Simulation summary

Q: What does r²SCAN give for Sc3C4 (space group C2/m)?
A: The net spin moment is 0.00 Bohr magnetons per atom.

Task: estimate the r2SCAN+rVV10 result for NaHg4SbTe3 (space group P-43m).
Answer: average volume per atom 32.5 Å3/atom

Task: estimate the r²SCAN result for the (101) surface plane of NaCo9Si4 (space group I4/mcm).
Answer: γ_surf 1.98 J m⁻²

Task: estimate the r²SCAN result for the (111) surface of Mn2FeGe (space group I-4m2).
Answer: work function Φ 4.26 eV

Task: estimate the r²SCAN result for LaCu2InO5 (space group P21/m).
Answer: net spin moment 0.00 Bohr magnetons per atom

Task: estimate the r²SCAN result for Mn3Pd (space group P6_3/mmc).
Answer: mass density 7.68 g/cm3, energy relative to the most stable decomposition products 19 meV per atom, cohesive energy (E_coh) 3.70 eV atom⁻¹ and DOS(EF) 0.52 per eV per atom

Q: What does r²SCAN give for Ba3In2F12 (space group P4/mbm)?
A: The net spin moment is 0.00 Bohr magnetons per atom.

Task: estimate the r²SCAN result for LaPtC2 (space group Amm2).
Answer: net spin moment 0.00 Bohr magnetons per atom

Q: What does r2SCAN+rVV10 give for GeSb2Se5 (space group P-1)?
A: The calculated band gap is 1.28 eV.

Q: What does r²SCAN give for SrMoSiO6 (space group P-1)?
A: The ΔEf is -2.80 eV atom⁻¹.

Q: What does r²SCAN give for Mn2CoAl3 (space group C2/m)?
A: The stabilisation energy of spiral magnetic order with respect to the lowest-energy collinear order is 0.0 meV per magnetic atom, the twist rate of the spin spiral is 0 ° per nm, the deviation from collinearity of the nearest mutually rotated spins in the spin spiral is 0.00 degrees and the fraction of the spin-twist energy cost canceled by competing exchange interactions is 10 %.

Task: estimate the HSEsol result for InI3 (space group R-3).
Answer: calculated band gap 2.63 eV
When it is measured, the band gap is 2.01 eV (powder, diffuse reflectance).

Task: estimate the r2SCAN+rVV10 result for ZnPtS2 (space group P-3m1).
Answer: ΔEf -0.47 eV atom⁻¹

Task: estimate the r²SCAN result for CaCoCrVSe6 (space group C2/m).
Answer: mass density 4.83 g/cm3, energy relative to the most stable decomposition products 75 meV per atom, cohesive energy (E_coh) 3.97 eV atom⁻¹ and DOS(EF) 0.25 per eV per atom

Task: estimate the r²SCAN result for FeNi2Au (space group I4/mmm) (remark: the magnetic order is undecided).
Answer: maximum local magnetic moment 3.19 μB, magnetic polarization J 1.02 T, magnitude of the spin polarisation of the Fermi-level density of states 48 % and energy of the lowest non-ferromagnetic order relative to the ferromagnetic state 0.0 meV per magnetic atom

Q: What does AFQMC on cohesion (with the RPA's size correction) give for CuAl3As2Se2 (space group P-4m2)?
A: The AFQMC atomization energy per atom is 3.90 eV atom⁻¹ and the proportion of the cohesion energy arising from correlation effects is 40 %.

Task: estimate the r2SCAN+U+rVV10 result for Fe2OCl4 (space group C2/m).
Answer: mass density 2.99 g/cm3

Task: estimate the r2SCAN+rVV10 result for Al2Sn3N4 (space group P3m1).
Answer: mass density 5.07 g/cm3, energy relative to the most stable decomposition products 59 meV per atom, cohesive energy (E_coh) 4.82 eV atom⁻¹ and DOS(EF) 0.17 per eV per atom

Q: What does r2SCAN+rVV10 give for Rh2Al2Bi (space group C2/m)?
A: The calculated band gap is 0.00 eV.

Task: estimate the r²SCAN result for La2Zr2O7 (space group Fd-3m).
Answer: ΔEf -3.80 eV atom⁻¹
As measured, it has a formation enthalpy of -4102 kJ/mol (powder, 298 K, high-temperature oxide melt drop solution calorimetry).

Task: estimate the r²SCAN result for Mn2TeO6 (space group Pbcn).
Answer: maximum local magnetic moment 3.16 μB, magnetic polarization J 0.00 T, magnitude of the spin polarisation of the Fermi-level density of states 0.00 % and energy of the lowest non-ferromagnetic order relative to the ferromagnetic state -12.7 meV per magnetic atom

Task: estimate the r²SCAN result for SrLa2ZnO5 (space group Pnma).
Answer: calculated band gap 3.55 eV

Q: What does r2SCAN+rVV10 give for the (110) surface plane of BiMnO3 (space group Cc)?
A: The γ_surf is 0.70 J m⁻².

Task: estimate the HSE result for NaCuNi3O8 (space group R-3m).
Answer: average volume per atom 11.9 Å3/atom